Simulation summary

LAK predicts that Ca2HfRuO6 [C2/m] (remark: doubtful: it includes the strain energy of another functional's geometry) has a formation energy per atom of -2.9 eV atom⁻¹.
r2SCANh gives GeSi2 [Imm2] (at 2 GPa) a calculated band gap of 1.2 eV.
DFT-PBEsol predicts that Na3NbO8 [I-42m, tetragonal] (remark: without LO-TO splitting) has a highest Γ-point phonon frequency of 884 cm^-1.
LDA (VWN) gives alpha-SnSe [Pnma] (+2.25% uniaxial strain along [010], other dimensions held) a CBM effective mass of 0.15 m_0.
DFT-PBE gives rutile MoO2 [P42/mnm] a net magnetic moment μ of 0.7 μB per atom.
In experiments on InSb (ZnS type, F-43m), the band gap is 0.17 eV (298 K). WC gives InSb [P63/mmc] a calculated band gap of 0.0 eV.
DFT (LDA) predicts that CN4Zr5 [R-3m, rhombohedral] (at 6 GPa) has a density of states N(E) averaged over approximately EF ± 0.2 eV of 0.315 states/eV per atom.
GFN1-xTB (tight binding) predicts that S5SeW3 [Cm, monoclinic] (+2% biaxial strain parallel to (001)) has an E(ε) − E(0) of 9.704 meV per atom and an avg. in-plane stress (+ = tension) of 4.368 GPa.
In experiments on unstrained BaTiO3 (tetragonal, P4mm), the smallest direct gap is 3.05 eV (single crystal, 298 K, from k^2 extrapolation, optical absorption edge). WC gives BaTiO3 [C2221] (+1% uniaxial strain along [001]) a calculated direct gap Eg,dir of 2.176 eV.
DFT-r2SCAN gives C2GePb3 [P3m1, trigonal] (remark: doubtful: it includes the strain energy of another functional's geometry) a formation energy per atom of 1.1 eV atom⁻¹.
DFT-r2SCAN predicts that Ge4SnTe5 [Cm, monoclinic] (+2.4% biaxial strain parallel to (001)) (remark: doubtful: the k-points may have missed a band edge, or a crossing of bands) has a directionally averaged hole effective mass (harmonic mean) of 0.112 m_0.
DFT-PBEsol gives PdPtNi6 [P4/mmm] a volume per atom of 12 Å³ per atom.
DFT-PBEsol predicts that MoPZr [P-62m, hexagonal] (+0.8% biaxial strain parallel to (0001)) has a unit-cell edge length a of 6.936 Å, a length of lattice vector c of 3.396 Å, a D_calc of 7.681 g/cm^3, an average nearest-neighbor distance ⟨dNN⟩ of 2.572 Å, a shortest bond length from Zr to its first coordination sphere of 2.709 Å and a longest Zr bond length in the first coordination shell of 2.980 Å.
MACE-MPA-0 (machine-learned potential) predicts that Ba2O6ScTa [P4/mmm, tetragonal] has a volume per atom of 14 Å³ per atom.
AM05 gives BiO6Pb2Sc [Fm-3m, cubic] a lowest ω_opt(Γ) (< 0 if imaginary) of -193.0 cm^-1.
Measurements on LuRbS2 (R-3m) find a band gap of 4.0 eV (doped, band edge in photoluminescence excitation). revPBE+D3(BJ) gives LuRbS2 [R-3m, rhombohedral] (cell parameters taken from CsLuS2) a calculated band gap of 2.4 eV.
DFT (LDA) gives La2O7Zr2 pyrochlore (under uniaxial strain of -2.4% in the [001] direction) a calculated band gap of 3.7 eV.
DFT-PBEsol gives BrClLi2 [P3m1, trigonal] a unit-cell edge length a of 4.008 Å, a length of lattice vector c of 6.403 Å, a D_calc of 2.409 g/cm^3, an average nearest-neighbor distance ⟨dNN⟩ of 2.390 Å, a shortest bond length from Cl to its first coordination sphere of 2.342 Å and a longest Cl bond length in the first coordination shell of 2.401 Å.
PBE+D3(BJ) predicts that ClNZn2 [P3m1, trigonal] has a B0 of 48 GPa.
rigid-ion Morse (force field) gives O4SiSn [P2, monoclinic] (-2.4% biaxial strain parallel to (100)) an E(ε) − E(0) of 2.629 meV per atom and an avg. in-plane stress (+ = tension) of -1.156 GPa.
DFT-HSE06 predicts that a freestanding sheet of Cl2Zn has a calculated direct gap Eg,dir of 5.854 eV.
DFT (LDA) gives GeO8Si3 [Pmmm, orthorhombic] a calculated direct gap Eg,dir of 3.865 eV.
revTPSS gives GeSb2Se2Te2 [Imm2] (remark: doubtful: it includes the strain energy of another functional's geometry) a formation energy per atom of -0.1 eV atom⁻¹.
PBE+D3(BJ) predicts that B3InN2P2 [Cm, monoclinic] has a density of states N(E) averaged over approximately EF ± 0.2 eV of 0.153 states/eV per atom.